Calculated properties

[PBEsol] Mg2Cd4S3Se3 (P3m1): volume = 25.7 Å³ per atom
[PBEsol] Sn₂ZnPb₃S₆ (C2/m, #12): volume = 23.5 Å³ per atom
[r²SCAN] VW (Fd-3m), -0.75% biaxial strain in the (111) plane: volume = 14.5 Å³ per atom
[LDA] Nb2WAu2 (I4/mmm): volume = 16.5 Å³ per atom
[r²SCAN] PtAg₂SrGe (I4mm, #107): volume = 21.3 Å³ per atom
[r2SCAN+rVV10] Cu₅Co (C2/m, #12): volume = 11.4 Å³ per atom
[GAM] AlGaCu₂SeS₃ (P1, #1): volume = 20.6 Å³ per atom
[rev-vdW-DF2] SnAgY (F4̄3m, #216): volume = 25.0 Å³ per atom
[r²SCAN] BaCa2Ag (P4/mmm): volume = 37.8 Å³ per atom
[r²SCAN] SrYAu2Ga2 (P-3m1): volume = 22.9 Å³ per atom
[PET-OMat-S (machine-learned potential)] Hg₂SeTe (R3m, #160), +4.5% (112̄0) biaxial strain: volume = 35.7 Å³ per atom
[OFR2] W₅Ta₃ (Im3̄m, #229): volume = 16.4 Å³ per atom
[LDA] Zn₃MgSe₃Te (Pmm2, #25): volume = 23.8 Å³ per atom
[HISS] CaMg2La (Immm): volume = 31.9 Å³ per atom
[r²SCAN] Ba2CuO3 (Immm), +1% uniaxial strain along [001]: volume = 17.1 Å³ per atom
[MACE-MPA-0 (machine-learned potential)] MgHgBeTe₃ (Imm2, #44): volume = 31.0 Å³ per atom
[PET-OMat-S (machine-learned potential)] YTi3 (P63/mmc): volume = 20.8 Å³ per atom
[r2SCANh] KCd2InTe2Se2 (Fmm2): volume = 33.8 Å³ per atom
[r²SCAN] Au3CuAg2 (C2/m): volume = 16.5 Å³ per atom
[LDA] Zn₅S₃Te₂ (I4̄m2, #119): volume = 21.9 Å³ per atom
[PBEsol] HgSnTeSe (Cm, #8): volume = 31.5 Å³ per atom
[HSE06] Ta₃B₄ (Immm, #71): volume = 10.3 Å³ per atom [experiment: volume = 10.30 Å³/atom (diffraction)]
[PBEsol+D3(BJ)] Mg3HgSe4 (P-43m), +0.8% biaxial strain in the (111) plane: volume = 26.8 Å³ per atom
[HSE06] CrVB₂ (Amm2, #38), pressurized to 5 GPa: volume = 8.3 Å³ per atom
[M06-SX] cubic CsPbCl3 (Pm-3m): volume = 36.7 Å³ per atom [experiment: volume = 35.22 Å³/atom (diffraction)]
[PET-OMat-S (machine-learned potential)] Ta4GeSi (I422): volume = 16.6 Å³ per atom
[HISS+SOC] BaNb2O6 (C2/m), -1.6% uniaxial strain along [001]: volume = 15.3 Å³ per atom [experiment: unstrained BaNb2O6 (P21/c): volume = 13.86 Å³/atom (diffraction)]
[LDA] dolomite-type MgCdC₂O₆: volume = 9.9 Å³ per atom [experiment: volume = 10.30 Å³/atom (diffraction)]
[PET-OMAD-S (machine-learned potential)] TiHfB₄ (P6/mmm, #191), superlattice with 1/1 periodicity: volume = 9.1 Å³ per atom
[PBEsol] Ti₄Zr₄SiGe₃ (I4mm, #107): volume = 17.5 Å³ per atom
[r²SCAN] Ge₃Si (R3m, #160), +1% (0001) biaxial strain: volume = 22.4 Å³ per atom
[rSCAN] AgCsTe (P6̄m2, #187): volume = 37.8 Å³ per atom